Calculated properties

Calculations on tetragonal Er1 Rb1 Te4 (space group P4/nbm) with r2SCAN yield a cell volume per atom of 35.5 Å3/atom.
Calculations on orthorhombic Sb1 Sc1 Te3 (space group Pnma) with r2SCAN+rVV10 yield a cell volume per atom of 32.6 Å3/atom.
Calculations on tetragonal As32 Be8 Cd7 Mg1 Si16 (space group I-4) with r2SCANh yield a cell volume per atom of 21.2 Å3/atom.
Calculations on monoclinic Hf1 Te3 (space group P21/m) with r2SCAN+rVV10 yield a cell volume per atom of 29.1 Å3/atom.
Calculations on TaIrTe4 (space group P2/m) with r2SCAN+rVV10 yield a cell volume per atom of 27.6 Å3/atom.
With r2SCAN+rVV10, we obtain for monoclinic As8 Cu1 Hg8 P7 (space group Cm) a cell volume per atom of 23.0 Å3/atom.
Calculations on Li2GaBO4 (space group I-4) with r2SCAN yield a cell volume per atom of 8.9 Å3/atom.
With r2SCAN+rVV10, we obtain for hexagonal Bi1 In2 (space group P63/mmc) a cell volume per atom of 28.3 Å3/atom.
With r2SCAN, we obtain for tetragonal B4 Co4 La3 N3 (space group I4/mmm) a cell volume per atom of 12.0 Å3/atom.
Calculations on orthorhombic Si1 Y2 Zn5 (space group Cmcm) with r2SCAN+rVV10 yield a cell volume per atom of 17.9 Å3/atom.
Calculations on orthorhombic Ru1 Se36 W17 (space group Amm2) with HSE06+D3 yield a cell volume per atom of 18.9 Å3/atom.
With r2SCAN+rVV10, we obtain for tetragonal Se1 Si1 Th1 (space group I4/mmm) a cell volume per atom of 23.4 Å3/atom.
With r2SCAN, we obtain for monoclinic Cu2 Gd1 O4 (space group C2/c) a cell volume per atom of 11.1 Å3/atom.
With PBEsol, we obtain for trigonal Hf2 N3 Y1 (space group P-3m1) a cell volume per atom of 12.2 Å3/atom.
Calculations on Hf3Zn3O (space group Fd-3m) with r2SCAN+rVV10 yield a cell volume per atom of 15.1 Å3/atom.
With r2SCAN, we obtain for Ag16Zn8Si7O28(AsO4) (space group P1) a cell volume per atom of 13.2 Å3/atom.
Calculations on Zr2Ti2N3 (space group C2/m) with r2SCAN yield a cell volume per atom of 12.3 Å3/atom.
Calculations on orthorhombic C3 Ta1 Ti2 (space group Pnma) with PBEsol yield a cell volume per atom of 10.3 Å3/atom.
Calculations on hexagonal P3 Sc4 Te1 (space group P63/mmc) with r2SCAN+rVV10 yield a cell volume per atom of 20.1 Å3/atom.
Calculations on cubic perovskite KZnF3 with r2SCAN yield a cell volume per atom of 13.2 Å3/atom. When it is measured, the volume is 13.29 Å³/atom (diffraction).
Calculations on orthorhombic B1 Ni2 O5 V1 (space group P21212) with r2SCAN+U yield a cell volume per atom of 9.5 Å3/atom.
With r2SCAN, we obtain for CsCl-type RhBe a cell volume per atom of 10.6 Å3/atom.
Calculations on tetragonal C1 Hf24 O64 Si7 (space group P-42m) with r2SCAN yield a cell volume per atom of 10.5 Å3/atom.
Calculations on triclinic Ag1 As1 Rb2 S4 (space group P-1) with r2SCAN yield a cell volume per atom of 28.6 Å3/atom.